DFT results

Formula, Symmetry, Case, Theory, Result, expt.
AlCoCu, I4mm, -, DFT (PBEsol), stiffness matrix element C33 205.5 GPa; stiffness matrix element C44 131.2 GPa; direction-averaged Drude plasma frequency 4.470 eV; Drude plasma frequency for light polarized in the basal plane 4.288 eV; Drude plasma energy ħω_p along the c axis 4.812 eV; orientation-averaged ρλ product 11.83 10⁻¹⁶ Ω m², -
TaMo3S5Te3, Pm, "+2.4% uniaxial strain along [100], other dimensions held", DFT (LDA), electronic DOS in a window of about ±0.4 eV centered on the Fermi energy 0.315 states/eV per atom, -
Nb7Zr, P2/m, (100) in-plane biaxial strain of -2.25%, ADP (force field), strain energy 14.12 meV atom⁻¹; mean in-plane normal stress in the tension-positive convention -5.777 GPa, -
Al2N5Sc2Y, R3m, (0001) in-plane biaxial strain of -1%, PET-MAD-S 1.6+D3(BJ) (machine-learned potential), strain energy 3.460 meV atom⁻¹; mean in-plane normal stress in the tension-positive convention -5.377 GPa, -
monoclinic copper germanium sulfide, -, -, PET-OMat-S (machine-learned potential), cell volume per atom 18.8 Å³/atom, -
Ba2O6TiZr, P4/mmm, -, DFT (PBE), CBM effective mass 0.65 m_0, -
Ga2LaNi, Cmmm, 3 GPa, PET-OMAD-S (machine-learned potential), cell volume per atom 18.5 Å³/atom, -
AgAu2N, P4/mmm, +0.5% biaxial strain in the (001) plane, PET-OMat-S (machine-learned potential), strain energy 0.689 meV atom⁻¹; mean in-plane normal stress in the tension-positive convention 1.082 GPa, -
Al4Ge4LuSr, P2/m, -, DFT (PBE), unit-cell parameter a 6.913 angstrom; unit-cell edge length b 4.253 angstrom; unit-cell parameter c 7.430 angstrom; ρ 5.025 g cm⁻³; avg. NN distance r_NN 2.643 angstrom; conventional unit cell angle β 90.05 °, -
S8Sn3Zr, -, atomically thin sheet, DFT (PBEsol), CBM depth below vacuum 5.96 eV, -
Cu3O8V3, R-3m, -, PBE+U, largest atomic spin magnetic moment 1.310 μB, -
BaAg2O2, P-3m1, -, DFT (PBE), bulk modulus 68 GPa, -
Hf3Si8Zr5, Pm, -, WC, ΔH_f -0.98 eV atom⁻¹, -
InO3Sc, R32, +3% biaxial (0001) strain at constant perpendicular cell length, mBJ, CBM effective mass 0.47 m_0, -
CsCl-type cobalt monosilicide, -, -, DFT (r2SCAN), magnetization M 0.47 μB/atom, -
silver thioarsenite (Ag3AsS3), R3c, "+3% uniaxial deformation along [0001], cell otherwise fixed", HSE06@PBE, "calculated direct gap E_g,dir 2.457 eV", unstrained Ag3AsS3 (R3c): smallest direct gap 2.17 eV (optical absorption)